- Nb2VMo (P4/mmm): HSE06 volume 16.0 Å³/atom
- Hg<sub>7</sub>Se<sub>5</sub>Te<sub>2</sub> (R3m): r2SCAN volume 31.3 Å³/atom
- K2NiF4-type Ca<sub>2</sub>GeO<sub>4</sub> (I4/mmm): CHGNet 0.3.0 (machine-learned potential) volume 12.1 Å³/atom [experiment: Ca2GeO4 (Pnma): volume 14.46 Å³/atom (295 K, diffraction)]
- C<sub>8</sub>H<sub>6</sub>S<sub>2</sub> (P2<sub>1</sub>/c), +0.75% uniaxial strain along [001]: rVV10 volume 11.5 Å³/atom [experiment: unstrained C8H6S2 (P21/c): volume 11.96 Å³/atom (173 K, diffraction)]